TiSiC$_{2}$ [P3m1], (11$\bar{2}$0) surface, 6.5 Å film by HSEsol -> ionization potential (IP) 4.72 eV
monoclinic NaOH [P2$_{1}$/m], (110) surface, 9.4 Å film by HSE -> calculated VBM–CBM gap 4.26 eV
TiSi3O8 [C222] by GGA-PBEsol -> enthalpy of mixing ΔH$_{mix}$ from the I41/amd end members TiO$_{2}$ and SiO$_{2}$ 48.86 meV atom⁻¹
delta-WN [P$\bar{6}$m2] by PET-MAD-S 1.6 (machine-learned potential) -> E$_{f}$ -0.19 eV/atom; vs experimental value: formation enthalpy = -0.127 eV/atom (δ, WC-type, 298 K)
Pt$_{2}$Si$_{3}$ [P6$_{3}$/mmc] by r²SCAN -> V/N 15.9 Å3/atom
black As, 2D sheet, 4 layers by LDA -> average DOS within approximately ±0.2 eV of the Fermi level 0.075 states/eV per atom
ordered PbTe$_{0.25}$Se$_{0.75}$ [R3m] by PET-MAD-S 1.6 (machine-learned potential) -> elastic tensor component C$_{44}$ 13.09 GPa, ν (Hill average) 0.285, aggregate compressional wave velocity V$_{P}$ 2.113 km/s, aggregate shear-wave velocity V$_{S}$ 1.158 km/s, elastic Debye temperature θ$_{D}$ 121.3 K
ordered Ga$_{0.5}$Al$_{0.5}$ [C2/m], (100) surface, 4.7 Å film by r²SCAN (remark: doubtful: it includes the strain energy of another functional's geometry) -> surface formation energy 0.65 J/m²
HfTiN [Cmmm] by MACE-MPA-0 (machine-learned potential) (remark: without LO-TO splitting) -> highest optical phonon frequency at Γ 568 cm^-1
Mo [Im-3m] by SCAN -> average DOS within approximately ±0.4 eV of the Fermi level 0.565 states/eV per atom, ħω_p (directional average) 8.903 eV, product of resistivity and electron mean free path, averaged over directions 6.100 10⁻¹⁶ Ω m²; vs experimental value: plasma energy = 7.46 eV (Drude fit by eye to infrared optical constants); Mo (Im-3m): product of resistivity and mean free path = 7.7 10⁻¹⁶ Ω m² (film, 295 K, by Fuchs' model, Fuchs-Sondheimer fit of resistivity against thickness)
InGaPSb [R3m], (11$\bar{2}$0) surface, 8.4 Å film by SevenNet-l3i5 (machine-learned potential) -> surface formation energy 0.24 J/m²
GaAlNP [P3m1], (11-20) surface, 7.1 Å film by GGA-PBE -> ionization potential (IP) 5.39 eV
anti-CdI2-type Ti2O [P-3m1], (10-10) surface, 10.3 Å film by GGA-PBE -> surface formation energy 2.61 J/m²
SnPtS3Se [P3m1], As substituting for Se, under -0.8% of biaxial strain in the (0001) plane (on the ordered crystal's own axes), 1 in 4 by PBE+D3(BJ) (remark: doubtful: the moment doesn't fit the electron count, so bands are partly filled on this k-mesh) -> net magnetic moment of the simulation cell (spin only) 0.778 Bohr magnetons, maximum local spin moment 0.190 Bohr magnetons
AuBeSb [P6$_{3}$mc] by r²SCAN -> calculated VBM–CBM gap 0.00 eV
wurtzite CdS, (11$\bar{2}$0) surface, 8.3 Å film by GGA-PBEsol -> avg. NN distance r$_{NN}$ 2.470 Å, extent of the slab's atomic coordinates along the surface normal 6.528 Å, minimum atomic pair distance r$_{min}$ 2.444 Å